orthorhombic zirconium cobalt trihydride [Cmcm], spin polarisation off by GGA-PBE => formation energy from the elements -0.4 eV atom⁻¹
hexagonal intermetallic SrIrBe [P63/mmc] by r²SCAN => formation energy from the elements -0.3 eV atom⁻¹
tetragonal cesium silicide (Cs4Si5) [I4] by r²SCAN => formation energy from the elements -0.1 eV atom⁻¹
hexagonal PaCoAsH2 [P-6m2] by r²SCAN => formation energy from the elements -0.5 eV atom⁻¹
Mg(OH)2 [Pmn21] by r2SCAN+rVV10 => formation energy from the elements -1.8 eV atom⁻¹; vs measured: Mg(OH)2 (P-3m1): formation enthalpy -924.8 kJ/mol (298.15 K, assessed experimental reference value)
BaNiO3-type barium zirconium selenide by r2SCAN+D3 => formation energy from the elements -1.9 eV atom⁻¹
CaLa3C6 [R3c] by r²SCAN => formation energy from the elements -0.2 eV atom⁻¹
cubic titanium copper carbide (Ti3CuC) [Pm-3m] by r²SCAN => formation energy from the elements -0.4 eV atom⁻¹
Na5P3S10 [C2] by r2SCAN+rVV10 => formation energy from the elements -0.8 eV atom⁻¹
NaGdTiGeO6 [Pc] by r2SCAN+U => formation energy from the elements -2.9 eV atom⁻¹
rhombohedral potassium manganese chloride (KMnCl4) [R-3] by r2SCAN+U => formation energy from the elements -1.6 eV atom⁻¹
trigonal KFe3SiO7 [P312] by r²SCAN => formation energy from the elements -2.0 eV atom⁻¹
cubic scandium iridium hydride (ScIr3H) [Pm-3m] by r²SCAN => formation energy from the elements -0.5 eV atom⁻¹
cubic rubidium nickel nitride (RbNi2N) [Fd-3m] by r²SCAN => formation energy from the elements 0.0 eV atom⁻¹
triclinic NaMnB2O5 [P-1] by r2SCAN+U => formation energy from the elements -2.4 eV atom⁻¹
orthorhombic RhAsTe [Pmn21] by r2SCAN+rVV10 => formation energy from the elements -0.5 eV atom⁻¹